First-principles data

Experiment gives Te (P3121) a highest zone-centre phonon of 142 cm⁻¹ (crystalline tellurium, Raman scattering).
Q: What does PBE+D3(BJ) give for trigonal Te [P3121, no. 152] (remark: without LO-TO splitting)?
A: The top optical phonon is 127 cm-1.

Q: What does PET-OMat-S+D3(BJ) (machine-learned potential) give for trigonal CdClNZn [P3m1, no. 156] (remark: without LO-TO splitting)?
A: The top optical phonon is 591 cm-1.

Task: estimate the SevenNet-l3i5 (machine-learned potential) result for tetragonal BaBi2V [I4/mmm, no. 139] (remark: without LO-TO splitting).
Answer: top optical phonon 161 cm-1

Q: What does DFT-PBE give for HfPdSi [Pnma] (remark: without LO-TO splitting)?
A: The top optical phonon is 349 cm-1.

Q: What does PET-MAD-S 1.6 (machine-learned potential) give for rhombohedral As3PPb2Zn2 [R3m, no. 160] (remark: without LO-TO splitting)?
A: The top optical phonon is 293 cm-1.

Task: estimate the SevenNet-l3i5 (machine-learned potential) result for tetragonal F6NaPb2Rb [P4/mmm, no. 123] (remark: doubtful: it relaxed to a cell whose proportions differ from the given one's by over 8%; without LO-TO splitting).
Answer: top optical phonon 417 cm-1

Task: estimate the PET-OMat-S (machine-learned potential) result for orthorhombic Al3CdPd2 [Fmm2, no. 42] (remark: without LO-TO splitting).
Answer: top optical phonon 312 cm-1

Task: estimate the DFT-PBE result for orthorhombic CdO4Zn3 [Amm2, no. 38] (remark: without LO-TO splitting).
Answer: top optical phonon 514 cm-1